Calculated properties

crystal & symmetry & case & experiment & method & bulk modulus B [GPa] \\
\hline
tetragonal In2SbAs & #123 & (3+3) SL & - & MACE-MPA-0 (machine-learned potential) & 52 \\
WPtAl & P4/nmm & - & - & EAM (force field) & 135 \\
monoclinic Zr2SiGe & #14 & (2+2) SL & - & PET-MAD-S 1.6 (machine-learned potential) & 122 \\
trigonal vanadium chromium nitride VCrN & #157 & (1+1) SL & - & PBEsol & 300 \\
ceria (cerium dioxide) & #225 & - & bulk modulus 202 GPa (cubic fluorite, high-pressure powder XRD) & PET-OMat-S (machine-learned potential) & 174 \\
hexagonal intermetallic SrMg3Ag2 & #191 & - & - & PET-OMat-S (machine-learned potential) & 39 \\
hexagonal barium silver antimonide BaAgSb & #194 & - & - & PBEsol & 46 \\
monoclinic hafnium zirconium niobium nitride HfZrNb4N2 & #11 & (2+2) SL & - & PET-OMAD-S (machine-learned potential) & 177 \\
tetragonal MoAs (molybdenum monoarsenide) & #109 & - & - & r2SCAN & 197 \\
rhombohedral rubidium scandium selenide RbScSe2 & #160 & - & - & PET-OMAD-S (machine-learned potential) & 41 \\
orthorhombic lanthanum praseodymium iron germanide LaPrFe2Ge6 & #31 & (2+2) SL & - & PET-OMat-S (machine-learned potential) & 93 \\
trigonal BiAl2Cs2AsH2 & #156 & (1+1) SL & - & PET-MAD-S 1.6 (machine-learned potential) & 29 \\